Computed values

According to r²SCAN+rVV10, BaZnGa2Al [I-4m2] has a volume of 21.8 A^3/atom.

According to HSE12s, MgTiPtZn [F4̄3m] (remark: without LO-TO splitting) has a highest-frequency Γ mode without LO–TO splitting of 301 cm^-1.

According to WC, Al₂Ga₂N₂AsSb [Pmm2] has a density of states within about 0.4 eV of the Fermi energy of 0.180 states/eV per atom.

According to r²SCAN, CsBiSTe [R3m] (remark: doubtful) has a hole effective mass mh* harmonically averaged over directions of 0.702 m0.

At the PBEsol+D3(BJ) level, CsMg4As3 [P4/mmm] shows a lowest optical phonon frequency at Γ (imaginary shown as negative) of 51.09 cm^-1.

According to HSE06, Li₃BrICl [Cc] has a computed band gap of 5.51 eV.

At the rVV10 level, HgB₂C₈N₈ [P3̄m1] shows a volume of 16.6 A^3/atom.

At the TASK level, Ga2Se2S [Cm] shows a computed band gap of 1.93 eV.

At the r²SCAN level, CdZn₄Se₂Te₃ [R3m] shows a lowest optical phonon frequency at Γ (imaginary shown as negative) of 26.09 cm^-1.

According to PBEsol, Ba4TlIn3Sb4 [Cm] (remark: doubtful) has a static dielectric constant of 19.2.

According to HSE06, SiSe₂ (silicon diselenide) [I4̄2d] (1.5 GPa) has a volume of 25.0 A^3/atom. Experiment gives SiSe2 (Ibam) at ambient pressure a volume of 28.25 Å³/atom (diffraction).

At the r²SCAN level, La₂Co₄Bi₃As [Amm2] shows a ρ_calc of 9.206 g/cm³, an average nearest-neighbor distance of 2.619 Å, a unit-cell edge length a of 6.213 Å, a b-axis length of 6.325 Å, a lattice parameter c of 11.16 Å and a mean Bi-site bond distance (CN = 4) of 2.700 Å.

According to r²SCAN, CaNiC₂ [Amm2] has a ρ_calc of 4.074 g/cm³, an average nearest-neighbor distance of 1.828 Å, a unit-cell edge length a of 3.680 Å, a b-axis length of 4.524 Å, a lattice parameter c of 6.011 Å and a mean Ca-site bond distance (CN = 14) of 2.818 Å.

At the r²SCAN+D3(BJ) level, Ru2Cu3 [I4/mmm] shows a density of states within about 0.2 eV of the Fermi energy of 0.937 states/eV per atom.

According to r²SCAN, Na₂LaBiTeS₃ [Pm] (-0.5% axial strain in the [001] direction) has a static dielectric constant of 26.9.

According to r²SCAN, HgZn₃Te₄ [Cm] has a volume of 30.2 A^3/atom.